Computed values

Crystal; Symmetry; System; Theory; Remark; Result; measured
tetragonal CoAuSn4; P4/mmm, no. 123; -; PBEsol; -; lowest optical phonon at the zone centre (negative if imaginary) 61.43 cm⁻¹; -
cubic AlIn3Te4; Pm-3m, no. 221; -; PET-OMat-S (machine-learned potential); -; formation energy -0.26 eV per atom; -
tetragonal AlSb; P42/mnm, no. 136; -0.5% [110] uniaxial strain; r2SCAN; without LO-TO splitting; highest zone-center phonon 334 cm⁻¹; unstrained AlSb (F-43m): highest zone-centre phonon = 319 cm⁻¹ (infrared reststrahlen reflectivity)
monoclinic CsKLi2O2; Cm, no. 8; -; HSE06; -; calculated band gap 3.32 eV; -
pyrite-type PtBi2; Pa-3; -; PET-OMAD-S (machine-learned potential); -; volume 25.3 Å³ per atom; volume = 25.09 Å³/atom (diffraction)
monoclinic SrN3Br; P21/m, no. 11; -; PBEsol; -; volume 17.7 Å³ per atom; -
LaPdGe2Si; I4mm; -; PBEsol; -; phonon-limited resistivity at 300 K 16.0 μΩ cm; -
ZrRuAuZn; I-4m2; -; HSEsol; -; "density of states within about 0.2 eV of the Fermi level 0.298 states/eV per atom; mean Fermi velocity 7.517 10⁵ m/s"; -